tetragonal AgCu [P4/mmm, #123], -2% strain applied along the [100] axis by BEEF-vdW (remark: doubtful: the k-mesh, or the interpolation on it, may be too coarse) -> electronic density of states near the Fermi level (within about 0.2 eV) 0.297 states/eV per atom
tetragonal Cr$_{4}$BC [I422, #97], +1.6% (001) biaxial strain by AM05 -> electronic density of states near the Fermi level (within about 0.2 eV) 0.870 states/eV per atom
hexagonal V$_{2}$CO [P6$_{3}$/mmc, #194], +3.6% shear deformation between [0001] and [1$\bar{1}$00] by DFT-r2SCAN -> electronic density of states near the Fermi level (within about 0.2 eV) 0.556 states/eV per atom, energy difference ΔE with respect to the unstrained lattice 3.629 meV per atom, shearing stress 3.472 GPa
cubic ZrIrCo$_{4}$ [F$\bar{4}$3m, #216], +1.5% strain applied along the [001] axis by HISS -> electronic density of states near the Fermi level (within about 0.2 eV) 0.251 states/eV per atom, spin polarization near E$_{F}$ -51.25 %, maximum spin magnetic moment on a single atom 2.241 μB
rhombohedral HfCoNiSi$_{3}$ [R3m, #160], +0.5% (0001) biaxial strain by DFT-PBEsol -> electronic density of states near the Fermi level (within about 0.2 eV) 0.358 states/eV per atom, energy difference ΔE with respect to the unstrained lattice 0.522 meV per atom, direction-averaged in-plane stress σ$_{ip}$ (positive for tension) 1.303 GPa
hexagonal Ti$_{4}$PbSb [P$\bar{6}$m2, #187] by MS2 -> electronic density of states near the Fermi level (within about 0.2 eV) 1.123 states/eV per atom
trigonal UCu$_{2}$P$_{2}$ [P$\bar{3}$m1, #164], under biaxial strain of +2.25% in the (10$\bar{1}$0) plane, other dimensions fixed by PBEsol+SOC -> electronic density of states near the Fermi level (within about 0.2 eV) 0.973 states/eV per atom, maximum spin magnetic moment on a single atom 1.703 μB, maximum on-site orbital magnetic moment (absolute value) 1.985 μB; vs measured: unstrained UCu2P2 (P-3m1): ordered moment = 2 μB (for U)
tetragonal TiIr [P4/mmm, #123], +1.6% strain applied along the [110] axis by DFT (LDA) -> electronic density of states near the Fermi level (within about 0.2 eV) 1.018 states/eV per atom, ⟨v$_{F}$⟩ 4.156 10⁵ m/s, energy difference ΔE with respect to the unstrained lattice 2.522 meV per atom, uniaxial stress σ (positive in tension) 3.308 GPa